At the r²SCAN+rVV10 level, fluorite-type PtSn2 (Fm-3m) shows a density of states within about 0.2 eV of the Fermi level of 0.312 states/eV per atom and a mean Fermi velocity of 9.292 10⁵ m/s.
At the MS0 level, Pb₂CdSn₃S₆ (#12) shows a hole mass (harmonic mean over directions) of 0.203 m_e.
At the rev-vdW-DF2 level, InPS₄ (#23) shows a calculated smallest direct gap of 1.988 eV. As measured, InPS4 (I-4) has a band gap of 3.44 eV.
At the vdW-DF3-opt2 level, NaBaP (P4/nmm) shows a volume of 28.0 Å³ per atom. Experimentally, NaBaP (P-62m) has a volume of 28.37 Å³/atom (diffraction).
According to PBEsol+SOC, Zr₃CuZn₂ (#123) (on the lattice of Ti3CuZn2) has a density of states within about 0.2 eV of the Fermi level of 0.741 states/eV per atom.
According to r²SCAN, In4GaAs3Sb2 (R3m) (+1.5% biaxial strain in the (11-20) plane) has a volume of 30.6 Å³ per atom.
According to LDA, NaAlS₂ (#115) has a lowest optical phonon at the zone centre (negative if imaginary) of 92.15 cm⁻¹.
At the optB86b-vdW level, GeBi₄Te₇ (#164) (-0.8% uniaxial strain along [11-20]) shows a calculated smallest direct gap of 0.420 eV. In experiments on unstrained GeBi4Te7 (P-3m1), the band gap is 0.22 eV (0 K, intrinsic conductivity against temperature).
According to PBEsol, PbTi₂SnO₆ (#38) (+3.6% biaxial strain in the (001) plane) has a lowest optical phonon at the zone centre (negative if imaginary) of 51.64 cm⁻¹.
According to PBEsol, ordered Na₀.₅K₀.₅H (#160) (remark: without LO-TO splitting) has a highest zone-center phonon of 875 cm⁻¹.
At the SevenNet-0 (machine-learned potential) level, ZrMo₃N₂ (#38) shows a formation energy of -0.59 eV per atom.
According to PBEsol, Li₂Nb₂Se₃S (#156) (+3% uniaxial strain along [11-20]) has a lowest optical phonon at the zone centre (negative if imaginary) of 48.03 cm⁻¹.
According to PET-OMat-S (machine-learned potential), CaMgIn (#129) (at 4 GPa) has a volume of 25.6 Å³ per atom.
At the GFN1-xTB (tight binding) level, HfSi₃C₄ (#38) shows a volume of 12.5 Å³ per atom.
At the PBEsol level, BaSe3 (P-421m) (+3.6% uniaxial strain along [100]) shows a volume of 27.2 Å³ per atom. In the lab, unstrained BaSe3 (P-421m) shows a volume of 28.15 Å³/atom (diffraction).
According to LDA, LuBiV₂O₈ (#119) has an electron effective mass of 1.34 electron masses.
At the PBEsol+DMFT level, Ni₂CuGa₃ (#164) (on the lattice of Ni2CuAl3) shows a calculated band gap of 0.00 eV.
According to r²SCAN+D3(BJ), GaAs (gallium monoarsenide) (-1% biaxial strain in the (110) plane) has a calculated smallest direct gap of 1.080 eV. In experiments on unstrained GaAs (zincblende, F-43m), the band gap is 1.43 eV.
According to PET-OMAD-S (machine-learned potential), AgPO₃ (silver(I) metaphosphate) (#12) (remark: without LO-TO splitting) has a highest zone-center phonon of 858 cm⁻¹.
At the MACE-MPA-0 (machine-learned potential) level, ScAgSi (#187) (remark: without LO-TO splitting) shows a highest zone-center phonon of 303 cm⁻¹.
At the PBEsol level, Ag₃As₁₁ (#8) (+2% biaxial strain in the (001) plane, other dimensions held) (remark: without LO-TO splitting) shows a highest zone-center phonon of 261 cm⁻¹.
At the PBEsol level, KRb₃Pd₂O₄ (#8) shows a static dielectric constant of 10.1.
At the r²SCAN level, L12 Mg3In (Pm-3m) shows a lowest optical phonon at the zone centre (negative if imaginary) of 132.6 cm⁻¹, an electron-phonon coupling constant λ of 0.369 and an electrons' mean free path at 300 K of 16.17 nm.
At the HISS+SOC level, Mg₃SSeTe (#8) shows an electron effective mass of 0.23 electron masses.
According to LDA, TiGeO₄ (#65) has a calculated band gap of 1.25 eV.
According to LDA, Zr5TiSn2 (I4/mmm) has a formation energy of -0.40 eV per atom.
At the r²SCAN level, CdMgZnS₃ (#9) shows a density of 3.685 g/cm³, a mean distance to the nearest neighbour of 2.391 Å, a lattice constant a of 6.894 Å, a lattice constant b of 12.00 Å, a lattice constant c of 6.865 Å and a β of the conventional cell of 108.8 °.
At the PBEsol level, AgInGeSe₄ (#82) (+1.5% uniaxial strain along [001]) shows a calculated smallest direct gap of 0.741 eV.
According to PET-OMat-S (machine-learned potential), RhAsSe (P213) (at 10 GPa) has a volume of 16.9 Å³ per atom.
According to r²SCAN, L12 Ni₃In (-1.2% uniaxial strain along [001]) has a density of 9.571 g/cm³, a mean distance to the nearest neighbour of 2.606 Å, a shortest distance from In to its first shell of neighbours of 2.606 Å, a longest distance from In to its first shell of neighbours of 2.628 Å and a mean transverse strain of 0.473 %.
At the PBEsol level, Cs₂TlVSe₄ (#121) (at 2 GPa) shows a volume of 31.0 Å³ per atom.
According to PBEsol, MnInNO (#26) (on the lattice of MgInNO) has a lowest optical phonon at the zone centre (negative if imaginary) of 62.62 cm⁻¹.